{"compound": "tetragonal CuAlCl4", "space_group": "I-4, #82", "system": "Zn_Cu defect, 20% Zn", "method": "hybrid DFT (HSE06)", "calculated largest gap near EF [eV]": 1.743, "calculated occupied-unoccupied gap [eV]": 1.457, "total magnetic moment per cell [Bohr magnetons]": 1, "largest local magnetic moment (spin contribution) [Bohr magnetons]": 0.475, "experiment": "undoped CuAlCl4 (P-42c): optical gap = 4.3 eV (powder, diffuse reflectance edge)"}
{"compound": "La2YScO6", "space_group": "R3", "method": "SCAN", "calculated largest gap near EF [eV]": 4.401, "calculated occupied-unoccupied gap [eV]": 4.401}
{"compound": "CsLiI2", "space_group": "Immm", "system": "neutral Cs vacancy, 32-atom cell", "method": "DFT (PBEsol)", "calculated largest gap near EF [eV]": 3.833, "calculated occupied-unoccupied gap [eV]": 0.000}
{"compound": "Li2CoGeS4", "space_group": "Pc", "system": "As substituting for S (site 1 of 4), 1 in 16", "method": "hybrid DFT (HSE06)", "calculated largest gap near EF [eV]": 1.367, "calculated occupied-unoccupied gap [eV]": 1.367, "total magnetic moment per cell [Bohr magnetons]": 13, "largest local magnetic moment (spin contribution) [Bohr magnetons]": 2.589}
{"compound": "orthorhombic GaVO4", "space_group": "Pnc2, #30", "system": "Si_Ga defect, 25% Si", "method": "vdW-DF2", "calculated largest gap near EF [eV]": 1.519, "calculated occupied-unoccupied gap [eV]": 0.158}
{"compound": "tetragonal Al2TeSe4", "space_group": "I4/m, #87", "system": "Te_Se^0 defect, 28-atom cell", "method": "hybrid DFT (HSE06)", "calculated largest gap near EF [eV]": 2.186, "calculated occupied-unoccupied gap [eV]": 2.186}
{"compound": "tetragonal RbK2TeH", "space_group": "P4/mmm, #123", "system": "Se_Te defect, 1 in 8", "method": "M06-2X", "calculated largest gap near EF [eV]": 5.396, "calculated occupied-unoccupied gap [eV]": 5.396}
{"compound": "orthorhombic GaTaO4", "space_group": "Pnc2, #30", "system": "Ga_Ta^0 defect, 24-atom cell", "method": "hybrid DFT (HSE06)", "calculated largest gap near EF [eV]": 3.050, "calculated occupied-unoccupied gap [eV]": 1.990, "total magnetic moment per cell [Bohr magnetons]": 2, "largest local magnetic moment (spin contribution) [Bohr magnetons]": 0.809, "experiment": "undoped GaTaO4 (P2/c): band gap = 4.61 eV (powder, diffuse reflectance)"}